NiRuSi (#62), (1 0 0) surface, film 8.2 angstroms in thickness by DFT-r2SCAN → E_surf 2.67 J/m²
SnCaO3 (#148), Ir substituting for Sn, 1 in every 8 substituted by DFT-r2SCAN (remark: doubtful: the run may have ended in a false, metastable or unconverged electronic or spin state) → calculated maximum gap around the Fermi energy 1.696 eV, calculated gap between the highest occupied and lowest unoccupied levels 0.000 eV; vs experiment: undoped SnCaO3 (R-3): band gap = 4.4 eV (powder, optical absorption)
CaF2 (Pnma), Rh substituting for Ca, 1 in 8 by DFT-HSE06 → calculated maximum gap around the Fermi energy 3.773 eV, calculated gap between the highest occupied and lowest unoccupied levels 3.773 eV, total magnetization of the cell 3 μB, max. atomic spin moment m_s 2.416 μB; vs experiment: undoped CaF2 (Fm-3m): band gap = 12.0 eV (approximate value)
Bi3SbTe6 (P21/m) by DFT-r2SCAN → calculated maximum gap around the Fermi energy 0.730 eV, calculated gap between the highest occupied and lowest unoccupied levels 0.730 eV
Ni3RuLa2 (#166), Ca substituting for La, 1 in every 8 substituted by PET-OMAD-S (machine-learned potential) → substitution energy 0.98 eV
ZrNi3Ge2 (P63/mmc) by DFT-HSE06 (remark: doubtful: it includes the strain energy of another functional's geometry) → ΔE_f -0.56 eV/atom
Zn2RhTi3 (#99), (1 1 0) surface, film 6.6 angstroms in thickness by DFT-r2SCAN → E_surf 1.94 J/m²
Sn2Ru3Sc (#164) by MACE-MPA-0 (machine-learned potential) → atomic volume 16.6 Å^3/atom
ZnSeF (C2), (100) surface, 6.8 Å film by DFT-PBEsol → E_vac − E_VBM 6.43 eV
Ga2Sr5 (#15), (1 0 0) surface, film 9.0 angstroms in thickness by BEEF-vdW → D(E) averaged from about 0.2 eV below to about 0.2 eV above E_F 1.181 states/eV per atom
AgZn2Ga (R3m), (11-20) surface, 5.8 Å film by DFT-HSE06 → calculated band gap E_g 0.00 eV
wolframite-type MoMgO4, Pd substituting for Mg, 1 in every 4 substituted by LAK → total magnetization of the cell 2 μB, max. atomic spin moment m_s 1.343 μB